ordered Si$_{0.5}$Ge$_{0.5}$ (C2, monoclinic) by DFT-r2SCAN → unit cell dimension a 12.40 Å, b lattice parameter 5.548 Å, unit-cell parameter c 8.770 Å
ordered Hg$_{0.25}$Zn$_{0.75}$Te (R3m, rhombohedral), Sb$_{Te}$ (site 4 of 4), substitution level 1/16 by DFT-r2SCAN → unit cell dimension a 4.380 Å, unit-cell parameter c 43.49 Å, average distance from the dopant site to its 4 nearest neighbors 2.588 Å, atomic volume change ΔΩ/Ω$_0$ -0.376 %
NbTi$_2$SiC$_4$ (P3m1, trigonal) by DFT-r2SCAN → unit cell dimension a 3.273 Å, unit-cell parameter c 10.90 Å
CaTiGeO$_5$ (C2/c, monoclinic), substitutional vanadium on the titanium site, substitution level 1/4 by DFT-r2SCAN → unit cell dimension a 6.627 Å, b lattice parameter 8.883 Å, unit-cell parameter c 7.093 Å, average distance from the dopant site to its 6 nearest neighbors 1.948 Å, atomic volume change ΔΩ/Ω$_0$ -1.042 %
Zr$_2$PdAl (P4/mmm, tetragonal) by DFT-r2SCAN → unit cell dimension a 3.037 Å, unit-cell parameter c 8.055 Å
BeP$_2$ (C2/c, monoclinic), Co$_{P}$ (site 1 of 5), substitution level 1/48 by DFT-r2SCAN → unit cell dimension a 10.04 Å, b lattice parameter 10.02 Å, unit-cell parameter c 7.916 Å, average distance from the dopant site to its 4 nearest neighbors 2.166 Å, atomic volume change ΔΩ/Ω$_0$ -0.332 %
Hf$_5$NbN$_6$ (R32, rhombohedral), Sn$_{Hf}$ (site 2 of 2), Sn doping level: 10% by DFT-r2SCAN → unit cell dimension a 5.454 Å, unit-cell parameter c 16.45 Å, average distance from the dopant site to its 6 nearest neighbors 2.472 Å, atomic volume change ΔΩ/Ω$_0$ 2.804 %
Pt$_4$Ag$_5$ (I4/mmm, tetragonal) by DFT-r2SCAN → unit cell dimension a 8.580 Å, unit-cell parameter c 3.980 Å, density ρ 14.96 g/cm3, mean nearest-neighbor separation 2.786 Å, minimum nearest-neighbour distance 2.730 Å
Ta$_6$AlGe (Pm$\bar{3}$, cubic), As$_{Ge}$, substitution level 1/4 by DFT-r2SCAN → unit cell dimension a 5.161 Å, average distance from the dopant site to its 12 nearest neighbors 2.887 Å, atomic volume change ΔΩ/Ω$_0$ -0.069 %
Ti5Se4 (I4/m), Li substituting for Ti (12-fold site), 1 in 15 by DFT-r2SCAN → unit cell dimension a 9.622 Å, unit-cell parameter c 3.537 Å, average distance from the dopant site to its 12 nearest neighbors 2.781 Å, atomic volume change ΔΩ/Ω$_0$ -0.045 %
Hf$_4$GaGeC$_2$ (P$\bar{6}$m2, hexagonal) by DFT-r2SCAN → unit cell dimension a 3.290 Å, unit-cell parameter c 13.67 Å
ordered PdIn$_{0.5}$Ga$_{0.5}$ (P4/mmm, tetragonal), Si$_{In}$, substitution level 1/8 by DFT-r2SCAN → unit cell dimension a 3.086 Å, unit-cell parameter c 6.657 Å, average distance from the dopant site to its 14 nearest neighbors 2.950 Å, atomic volume change ΔΩ/Ω$_0$ -0.934 %
Cd$_2$Zn$_4$S$_3$Te$_3$ (P3m1, trigonal), Hg$_{Cd}$ (next to 3 S and 1 Te), substitution level 1/8 by DFT-HSE06 → unit cell dimension a 4.192 Å, unit-cell parameter c 20.69 Å, average distance from the dopant site to its 4 nearest neighbors 2.636 Å, atomic volume change ΔΩ/Ω$_0$ 0.060 %
ordered Ta$_{0.5}$Nb$_{0.5}$W$_2$ (P$\bar{3}$m1, trigonal) by DFT-r2SCAN → unit cell dimension a 4.524 Å, unit-cell parameter c 5.567 Å
In$_3$B$_3$P$_5$As (P3m1, trigonal), Ge$_{In}$ (site 2 of 3), substitution level 1/9 by DFT-r2SCAN → unit cell dimension a 3.659 Å, unit-cell parameter c 19.01 Å, average distance from the dopant site to its 4 nearest neighbors 2.341 Å, atomic volume change ΔΩ/Ω$_0$ -1.291 %
V15Mn (Cmmm), Fe substituting for V (site 1 of 7), 1 in 30 by DFT-r2SCAN → unit cell dimension a 5.916 Å, b lattice parameter 8.235 Å, unit-cell parameter c 8.464 Å, average distance from the dopant site to its 8 nearest neighbors 2.531 Å, atomic volume change ΔΩ/Ω$_0$ -1.085 %
Cs$_2$AgGaCl$_6$ (Fm$\bar{3}$m, cubic) by DFT-HSE06 → unit cell dimension a 10.37 Å, density ρ 3.911 g/cm3, mean nearest-neighbor separation 2.689 Å, minimum nearest-neighbour distance 2.393 Å
Y3Ag2Al7 (C2/m), Zn substituting for Al (6-fold site), 1 in 21 by DFT-r2SCAN → unit cell dimension a 9.584 Å, b lattice parameter 5.532 Å, unit-cell parameter c 9.302 Å, average distance from the dopant site to its 6 nearest neighbors 2.696 Å, atomic volume change ΔΩ/Ω$_0$ -0.242 %
ordered Cd$_{0.75}$Zn$_{0.25}$S (P3m1, trigonal), Cl$_{S}$ (site 5 of 8), substitution level 1/24 by DFT-r2SCAN → unit cell dimension a 4.090 Å, unit-cell parameter c 26.82 Å, average distance from the dopant site to its 4 nearest neighbors 2.712 Å, atomic volume change ΔΩ/Ω$_0$ 1.568 %
SrLa2Bi9 (P4/mmm), Ge substituting for Bi (site 2 of 4), 1 in 18 by DFT-r2SCAN → unit cell dimension a 4.992 Å, unit-cell parameter c 15.01 Å, average distance from the dopant site to its 12 nearest neighbors 3.458 Å, atomic volume change ΔΩ/Ω$_0$ -1.540 %
TaMoS$_3$Se (R3m, rhombohedral) by r2SCAN+D3(BJ) → unit cell dimension a 3.282 Å, unit-cell parameter c 36.86 Å
Ag$_3$F$_8$ (P2$_1$/c, monoclinic) by DFT-PBEsol (remark: doubtful) → unit cell dimension a 4.965 Å [experiment: a = 5.047, b = 11.054 Å (synchrotron powder XRD, on the paper's own axes)]
chalcopyrite CdSnP$_2$ (I$\bar{4}$2d, tetragonal), W$_{Sn}$, substitution level 1/8 by DFT-r2SCAN → unit cell dimension a 5.917 Å, unit-cell parameter c 11.53 Å, average distance from the dopant site to its 4 nearest neighbors 2.357 Å, atomic volume change ΔΩ/Ω$_0$ -1.137 %
AlBiS$_2$ (C2/m, monoclinic), Sn$_{Al}$, substitution level 1/8 by DFT-r2SCAN → unit cell dimension a 6.172 Å, b lattice parameter 3.536 Å, unit-cell parameter c 8.509 Å, average distance from the dopant site to its 6 nearest neighbors 2.539 Å, atomic volume change ΔΩ/Ω$_0$ 2.541 %
delafossite YCuO2 (R-3m), Hg substituting for Cu, 1 in 7 by DFT-HSE06 → unit cell dimension a 3.518 Å, unit-cell parameter c 17.47 Å, average distance from the dopant site to its 2 nearest neighbors 2.234 Å, atomic volume change ΔΩ/Ω$_0$ 1.768 %
Zr$_3$IrRh$_2$Zn$_3$ (P$\bar{6}$2m, hexagonal) by DFT-r2SCAN → unit cell dimension a 7.232 Å, unit-cell parameter c 3.325 Å, density ρ 9.569 g/cm3, mean nearest-neighbor separation 2.665 Å, minimum nearest-neighbour distance 2.586 Å
TaNb$_2$Rh$_3$ (P4/mmm, tetragonal), Hf$_{Ta}$, substitution level 1/4 by DFT-r2SCAN → unit cell dimension a 2.871 Å, unit-cell parameter c 11.45 Å, average distance from the dopant site to its 12 nearest neighbors 2.812 Å, atomic volume change ΔΩ/Ω$_0$ 0.749 %
AgAlS$_2$ (P3m1, trigonal), Pt$_{Al}$, substitution level 1/9 by DFT-r2SCAN → unit cell dimension a 3.522 Å, unit-cell parameter c 6.860 Å, average distance from the dopant site to its 6 nearest neighbors 2.441 Å, atomic volume change ΔΩ/Ω$_0$ 0.414 %
Cr$_2$InSe$_4$ (I4$_1$/amd, tetragonal) by DFT-PBEsol → unit cell dimension a 7.638 Å, unit-cell parameter c 10.79 Å
Mg$_4$ZnS$_4$Se (Cm, monoclinic) by DFT-PBEsol → unit cell dimension a 6.917 Å, b lattice parameter 3.998 Å, unit-cell parameter c 16.45 Å, density ρ 2.726 g/cm3, mean nearest-neighbor separation 2.420 Å, mean Se–neighbor distance (4 nearest neighbors) 2.483 Å
Al4N3P (Cmc21) by DFT-HSE06 → unit cell dimension a 6.657 Å, b lattice parameter 11.35 Å, unit-cell parameter c 5.248 Å
NiCu$_6$ (C2/m, monoclinic) by DFT-PBEsol → unit cell dimension a 8.320 Å, b lattice parameter 2.510 Å, unit-cell parameter c 7.530 Å, density ρ 9.340 g/cm3, mean nearest-neighbor separation 2.491 Å, angle between the a and c axes of the conventional cell 95.77 degrees